Computed values

formula	space group	system	experiment	functional	remark	result
LuFe2O4	R-3m, #166	-	volume = 12.34 Å³/atom (diffraction)	HSE	-	atomic volume 12 A^3/atom
cadmium silicon diphosphide	I-42d, #122	-	-	r2SCAN+D3	-	atomic volume 21 A^3/atom
B2 ScIr	Pm-3m, #221	-	volume = 16.48 Å³/atom (diffraction)	B3LYP	-	atomic volume 17 A^3/atom
Pb3Bi(PO4)3	Cc	-	-	HSE	-	calculated smallest direct band-gap energy Eg,dir 5.13 eV
orthorhombic Ag8SnSe6	-	-	band gap = 0.82 eV	HSEsol	it relaxed far from the starting structure	calculated electronic band gap 0.7 eV
BaCu2GeS4	P3_121, #152	-	-	r2SCANh	-	ΔEf -1.0 eV per atom
Tl6SeI4	P4/mnc	on the r2SCAN+rVV10 structure	band gap = 1.86 eV (tetragonal, direct)	G0W0 from PBE	-	calculated smallest direct band-gap energy Eg,dir 2.29 eV
Sc5Pb3	P6_3/mcm, #193	-	volume = 23.90 Å³/atom (diffraction)	optB86b-vdW	-	atomic volume 24 A^3/atom
matlockite-type strontium chloride fluoride	P4/nmm, #129	-	C33 = 76.8 GPa (ultrasonic and Brillouin scattering), C44 = 28.7 GPa (ultrasonic and Brillouin scattering), C66 = 31.5 GPa (ultrasonic and Brillouin scattering)	MS2	-	C33 75.9 GPa; C44 28.8 GPa; C66 30.9 GPa
ZnTa2O6	P42/mnm	-	-	GGA-PBE	-	ΔEf -2.5 eV per atom
barium nickel tungstate	Fm-3m, #225	-	band gap = 3.2 eV (powder, UV-visible diffuse reflectance)	PBE0	-	calculated smallest direct band-gap energy Eg,dir 5.49 eV
Heusler Rh2MnGe	-	-	a = 5.993 Å (L21, 298 K)	r²SCAN	-	cell parameter a 6.036 Å
green phase BaDy2CuO5	-	-	-	r2SCAN0	4f levels left out	calculated smallest direct band-gap energy Eg,dir 5.26 eV
Cu4O3	I41/amd	-	ordered moment = 0.46 μB (for Cu, on Cu²⁺, the only magnetic site, by neutron diffraction, on a natural single crystal)	BLYP	-	m_spin(Cu) 0.42 Bohr magnetons
rock-salt CaTe	Fm-3m	-	optical gap = 4.1 eV	optB86b-vdW	-	calculated electronic band gap 1.5 eV
orthorhombic cobalt monophosphide	-	-	volume = 11.66 Å³/atom (diffraction)	PBEsol, at 300 K with vibrations, on the crystal relaxed again in that	-	atomic volume 11 A^3/atom
Li2MoO3(TeO3)	P2_1/c, #14	structure relaxed at the r²SCAN level	-	an optimally tuned hybrid with spin-orbit coupling	-	calculated electronic band gap 5.0 eV
ZrIrSn	P-62c, #190	-	a = 7.321, c = 7.322 Å (single crystal, single-crystal X-ray diffraction)	PBE0	-	cell parameter a 7.328 Å; lattice constant c 7.344 Å
cubic perovskite potassium metaniobate	-	-	-	DFT-LDA	-	calculated electronic band gap 1.6 eV
cubic boron monoarsenide	-	-	zone-centre TO phonon = 695 cm⁻¹ (zinc blende, Raman scattering)	SCAN	-	zone-centre transverse optical phonon frequency 702 cm-1
antifluorite disodium selenide	-	-	formation enthalpy = -1.18 eV/atom (cubic, 298 K)	RPBE	-	ΔEf -1.0 eV per atom
skutterudite iridium triantimonide	-	-	a = 9.253 Å (skutterudite, 298 K)	HSE	-	cell parameter a 9.276 Å
KY(TeO3)2	Pnma, #62	-	-	r2SCAN+rVV10	-	atomisation energy per atom 4.82 eV per atom
rock-salt LaP	Fm-3m	-	volume = 27.34 Å³/atom (diffraction)	r2SCANh	-	atomic volume 28 A^3/atom
Ga2SnGeS6	Fdd2, #43	geometry from r2SCAN plus rVV10 nonlocal correlation	-	G0W0 from PBE	-	calculated electronic band gap 2.4 eV
potassium triniobate	Cmcm, #63	-	-	r2SCAN+rVV10	without LO-TO splitting	maximum zone-center phonon frequency (no LO-TO splitting) 997 cm-1
ZnSO4·7H2O	P2_12_12_1, #19	-	-	revPBE+D3	-	cell parameter a 6.712 Å; unit cell dimension b 11.867 Å; lattice constant c 12.082 Å
c-trizirconium tetranitride	I-43d, #220	-	band gap = 1.6 eV (cubic Th3P4 type, direct; spectroscopy combined with theory, soft X-ray spectroscopy)	B3LYP	-	calculated electronic band gap 2.2 eV
delta-diyttrium trisulfide	P2_1/m, #11	-	-	r²SCAN	-	cell parameter a 10.200 Å; lattice angle β 98.64 degrees
rock-salt LiCl	Fm-3m	-	a = 5.14 Å (rock-salt, 323 K, salt in PDMS foam, dry N2, partly dehydrated, in situ XRD)	GGA-PBE	-	cell parameter a 5.154 Å
wurtzite zinc monoxide	-	-	volume = 11.90 Å³/atom (293 K, diffraction)	HSEsol	-	atomic volume 12 A^3/atom
calcium zinc oxysulfide	P6_3mc, #186	-	-	HSE06+D3	-	atomic volume 17 A^3/atom